DFT results

* Hg2Ta2O7 in Fd-3m: HSE net moment 0.00 μB/atom
* BaAl2O4 in P6322: r²SCAN0 net moment 0.00 μB/atom
* rhombohedral Ag8Ga7RhO16 in R-3m: HSE net moment 0.00 μB/atom
* tetragonal ZnGaAlS4 in I-4: r²SCAN+rVV10 net moment 0.00 μB/atom
* tetragonal Cd3BeTe4 in I-42m: HSE06+D3 net moment 0.00 μB/atom
* rhombohedral Ti2Ni3Cu3 in R32: revTPSS net moment 0.00 μB/atom
* hexagonal Y5Ge3C in P63/mcm: r²SCAN net moment 0.00 μB/atom
* orthorhombic Cu8Cd4Sn3TaTe8Se8 in Imm2: r²SCAN+rVV10 net moment 0.00 μB/atom
* triclinic Al8C32AsN15H32Br24 in P1: r²SCAN+D4 net moment 0.00 μB/atom
* Ni3Si2O5(OH)4 in P31m: r²SCAN+U+rVV10 (remark: the magnetic order is undecided) net moment 0.33 μB/atom
* MgZnFe2Ti2(PO4)6 in R3: r²SCAN+U net moment 0.00 μB/atom
* rhombohedral BaMg6O(PO4)4 in R-3m: r²SCAN net moment 0.00 μB/atom
* NiZn4 in I4/m: r²SCAN net moment 0.00 μB/atom
* cubic LaCu7O12 in Im-3: HSE net moment 0.00 μB/atom
* Ni15Ti4O24 in Cm: r²SCAN net moment 0.00 μB/atom
* orthorhombic FeAlTiO5 in Cmc21: r²SCAN+U net moment 0.00 μB/atom
* orthorhombic HfZr3Si2 in Fmm2: r²SCAN+rVV10 net moment 0.00 μB/atom
* cubic La3Sn in Pm-3m: r²SCAN (remark: the magnetic order is undecided) net moment 0.20 μB/atom
* triclinic ZrSn2F8 in P-1: r²SCAN+rVV10 net moment 0.00 μB/atom
* monoclinic Zn2As2O7 (zinc pyroarsenate) in C2/c: r²SCAN+rVV10 net moment 0.00 μB/atom
* Ag7Cd6 in R-3m: r²SCAN+rVV10 net moment 0.00 μB/atom
* tetragonal SmCo9Si4 in I4/mcm: r²SCAN (remark: 4f moments left out) net moment 0.72 μB/atom; vs lab value: saturation moment per atom 0.1085 μB (2 K, magnetisation at 6 T)
* orthorhombic Dy3Cu2Ga3 in Cmcm: r²SCAN (remark: 4f moments left out) net moment 0.00 μB/atom
* Ca7PbTi8O24 in I-4m2: HSE net moment 0.00 μB/atom